Calculations on D024 TiPt3 (space group P63/mmc) (+0.5% biaxial strain in the (10-10) plane) with DFT (r2SCAN) yield a lattice constant a of 5.546 Å, a lattice constant c of 9.092 Å, a density of 17.29 g/cm³, a mean distance to the nearest neighbour of 2.771 Å, a shortest distance from Ti to its first shell of neighbours of 2.773 Å and a longest distance from Ti to its first shell of neighbours of 2.792 Å. Experiment gives unstrained TiPt3 (D0_24, P63/mmc) a = 5.52, c = 9.019 Å. Calculations on boron antimonide (space group P4$_2$/mnm, tetragonal) with DFT (r2SCAN) yield a lattice constant a of 6.426 Å, a lattice constant c of 3.710 Å, a density of 5.748 g/cm³ and a mean distance to the nearest neighbour of 2.256 Å. With DFT (PBEsol), we obtain for Si$_3$Ru$_2$C$_2$N$_3$ (space group R3m, rhombohedral) (pressurized to 16 GPa) a lattice constant a of 2.752 Å, a lattice constant c of 38.39 Å, a density of 6.974 g/cm³, a mean distance to the nearest neighbour of 1.934 Å and a mean distance from the Ru site to its 6 nearest neighbours of 2.227 Å. Calculations on the hafnium zirconium niobium sulfide Hf$_2$ZrNbS$_8$ (space group P3m1, trigonal) (pressurized to 2 GPa) with r2SCAN+D3(BJ) yield a lattice constant a of 3.545 Å, a lattice constant c of 22.66 Å, a density of 5.370 g/cm³, a mean distance to the nearest neighbour of 2.515 Å, a shortest distance from Zr to its first shell of neighbours of 2.531 Å and a longest distance from Zr to its first shell of neighbours of 2.532 Å. With DFT (r2SCAN), we obtain for the palladium nickel boride PdNi$_3$B$_2$ (space group Fmm2, orthorhombic) ([100] axis strained uniaxially by +1%) a lattice constant a of 4.435 Å, a lattice constant b of 7.198 Å, a lattice constant c of 7.096 Å, a density of 8.918 g/cm³, a mean distance to the nearest neighbour of 2.143 Å and a shortest distance from Ni to its first shell of neighbours of 2.121 Å. Calculations on Rb2PbTe2 (space group Ibam) (-0.75% biaxial strain in the (001) plane) with hybrid DFT (HSE06) yield a lattice constant a of 8.417 Å, a lattice constant b of 14.60 Å, a lattice constant c of 7.709 Å, a density of 4.441 g/cm³, a mean distance to the nearest neighbour of 3.342 Å and a shortest distance from Te to its first shell of neighbours of 3.145 Å. Calculations on AlSiSb (space group P3m1, trigonal) with DFT (r2SCAN) yield a lattice constant a of 4.186 Å, a lattice constant c of 10.40 Å, a density of 3.720 g/cm³, a mean distance to the nearest neighbour of 2.546 Å, a shortest distance from Si to its first shell of neighbours of 2.464 Å and a longest distance from Si to its first shell of neighbours of 2.605 Å. With DFT (r2SCAN), we obtain for bismuth iridate pyrochlore a lattice constant a of 10.36 Å, a density of 10.92 g/cm³, a mean distance to the nearest neighbour of 2.079 Å, a shortest distance from Ir to its first shell of neighbours of 2.018 Å and a longest distance from Ir to its first shell of neighbours of 2.018 Å. In the lab, it shows a = 10.331 Å (pyrochlore, powder, X-ray diffraction). Calculations on the scandium cobalt boride ScCo$_3$B$_2$ (space group P6/mmm, hexagonal) with DFT (PBEsol) yield a lattice constant a of 4.825 Å, a lattice constant c of 2.953 Å, a density of 6.789 g/cm³ and a mean distance to the nearest neighbour of 2.156 Å. In experiments on ScCo3B2 (P6/mmm), a = 4.864 Å (298 K). With DFT (r2SCAN), we obtain for B5P2BiSb2 (space group R3m) a lattice constant a of 3.561 Å, a lattice constant c of 43.66 Å, a density of 5.907 g/cm³ and a mean distance to the nearest neighbour of 2.104 Å. Calculations on V$_2$Se$_3$SH$_2$ (space group Pm, monoclinic) with HSE06+D3 yield a lattice constant a of 5.499 Å, a lattice constant b of 3.177 Å, a lattice constant c of 6.860 Å, a density of 5.359 g/cm³ and a mean distance to the nearest neighbour of 2.133 Å. Calculations on Nb3Mo13 (space group Amm2) (-1.6% biaxial strain in the (001) plane) with DFT (r2SCAN) yield a lattice constant a of 8.820 Å, a lattice constant b of 6.256 Å, a lattice constant c of 9.144 Å, a density of 10.04 g/cm³, a mean distance to the nearest neighbour of 2.694 Å and a shortest distance from Nb to its first shell of neighbours of 2.706 Å. Calculations on the zinc manganese titanium oxide ZnMn$_2$TiO$_6$ (space group R3, rhombohedral) ((0001) biaxial strain, ε = -0.75%) with hybrid DFT (HSE06) yield a lattice constant a of 4.989 Å, a lattice constant c of 14.16 Å, a density of 5.207 g/cm³, a mean distance to the nearest neighbour of 1.906 Å, a shortest distance from Mn to its first shell of neighbours of 1.869 Å and a longest distance from Mn to its first shell of neighbours of 2.259 Å. Calculations on the copper germanide Cu$_5$Ge (space group R32, rhombohedral) with DFT (PBEsol) yield a lattice constant a of 4.440 Å, a lattice constant c of 12.52 Å, a density of 9.100 g/cm³ and a mean distance to the nearest neighbour of 2.553 Å. With DFT (PBEsol), we obtain for the Ta-Mn-Rh-Pt compound TaMnRhPt (space group Pmmm, orthorhombic) (ferromagnetic alignment) a lattice constant a of 3.783 Å, a lattice constant b of 3.840 Å, a lattice constant c of 3.906 Å, a density of 15.62 g/cm³ and a mean distance to the nearest neighbour of 2.695 Å. Calculations on CsInI3 (space group R-3) with DFT (PBEsol) yield a lattice constant a of 8.522 Å, a lattice constant c of 20.77 Å, a density of 4.793 g/cm³, a mean distance to the nearest neighbour of 3.209 Å, a shortest distance from Cs to its first shell of neighbours of 4.042 Å and a longest distance from Cs to its first shell of neighbours of 4.480 Å.